Within PBEsol, orthorhombic ZnSnPAs in I2<sub>1</sub>2<sub>1</sub>2<sub>1</sub> (+1.5% uniaxial deformation along [001]) is found to have a longest distance from As to its first shell of neighbours of 2.607 Å and a mean transverse strain of -0.496 %.
Within PBE, rhombohedral LaSc<sub>2</sub>FeO<sub>6</sub> in R3 (remark: doubtful) is found to have a mean electron mass of 5.44 m_e.
Within PBE+U, monoclinic NaCaCoF<sub>6</sub> in C2/c is found to have a lattice constant a of 5.502 Å, a lattice constant b of 9.400 Å, a lattice constant c of 9.665 Å and a β of the conventional cell of 90.10 °.
Within WC, tetragonal Hf<sub>3</sub>ZrO<sub>8</sub> in P-4m2 (+3% biaxial strain parallel to (100), zero out-of-plane strain) is found to have a theoretical smallest direct gap of 4.144 eV.
Within HSE06@PBE, tetragonal BaPbHf<sub>2</sub>O<sub>6</sub> in P4/mmm (+3.6% [100]/[001] shear strain) is found to have a theoretical smallest direct gap of 4.895 eV.
orthorhombic GaPO<sub>4</sub> in Pnma was studied in LDA, where its theoretical band gap equals 3.7 eV. In the lab, GaPO4 (P3121) shows a band gap of 7.1 eV.
Within PBEsol, orthorhombic Ni<sub>2</sub>AgCuAl<sub>2</sub> in Amm2 (+3.6% biaxial strain parallel to (001), zero out-of-plane strain) is found to have a theoretical band gap of 0.0 eV.
Within r2SCAN, orthorhombic TaNbC<sub>2</sub> in Pmma is found to have a density of states within about 0.2 eV of the Fermi level of 0.408 states/eV per atom.